First-principles data

Task: estimate the PBEsol result for ScNi₄Zn [No. 216].
Answer: formation enthalpy -0.42 eV/atom

Task: estimate the vdW-DF result for CsRb3Pt2Bi2Sb2 [Amm2] (1 + 1 superlattice) (remark: doubtful: it includes the strain energy of another functional's geometry).
Answer: formation enthalpy -0.48 eV/atom

Q: What does r2SCAN give for Li2Lu2Pd2SiGe [P3m1] (3 + 3 superlattice)?
A: The formation enthalpy is -0.75 eV/atom.

Q: What does BEEF-vdW give for ScPtPdZn [No. 119]?
A: The formation enthalpy is -0.87 eV/atom.

Q: What does PET-OMat-S (machine-learned potential) give for CdInBiSe [R3m]?
A: The formation enthalpy is -0.26 eV/atom.

Q: What does r2SCAN give for MnCu2Ag2ZnAl2 [P4/mmm] (2 + 2 superlattice) (remark: doubtful: it includes the strain energy of another functional's geometry)?
A: The formation enthalpy is -0.10 eV/atom.

Task: estimate the AM05 result for LuTaN₂ [No. 194] (remark: doubtful: it includes the strain energy of another functional's geometry).
Answer: formation enthalpy -1.81 eV/atom

Task: estimate the PBEsol result for Co₂PtGa₃ [No. 123].
Answer: formation enthalpy -0.39 eV/atom

Q: What does PET-OMAD-S (machine-learned potential) give for In₂Ag₃Au₃Sb₂ [No. 25] (periodic 1/1 multilayer) (remark: doubtful: it relaxed to a cell whose proportions differ from the given one's by over 8%)?
A: The formation enthalpy is -0.04 eV/atom.

Task: estimate the SevenNet-l3i5+D3(BJ) (machine-learned potential) result for CdSiP₂ chalcopyrite.
Answer: formation enthalpy -0.20 eV/atom
In the lab, CdSiP2 (I-42d) shows a formation enthalpy of -108.8 kJ/mol, or -0.2819 eV/atom.

Q: What does r²SCAN+D3(BJ) give for TaNbS₄ [No. 187] (periodic 1/1 multilayer)?
A: The formation enthalpy is -1.28 eV/atom.

Task: estimate the MACE-MPA-0 (machine-learned potential) result for NbRu₃ [No. 194].
Answer: formation enthalpy -0.15 eV/atom

Q: What does MACE-MPA-0 (machine-learned potential) give for LaCeCu₂Si₂ [No. 187] (periodic 2/2 multilayer)?
A: The formation enthalpy is -0.59 eV/atom.

Task: estimate the WC result for Pt₂SnGeO₂ [No. 7] (periodic 1/1 multilayer) (remark: doubtful: it includes the strain energy of another functional's geometry).
Answer: formation enthalpy -0.74 eV/atom

Task: estimate the RPA@r²SCAN result for PtGe₂ [No. 58].
Answer: formation enthalpy -0.29 eV/atom

Task: estimate the SOGGA result for C15 ZrMn₂ (remark: doubtful: it includes the strain energy of another functional's geometry).
Answer: formation enthalpy -0.23 eV/atom
In the lab, ZrMn2 (P63/mmc) shows a formation enthalpy of -0.256 eV/atom (powder, high-temperature direct synthesis calorimetry).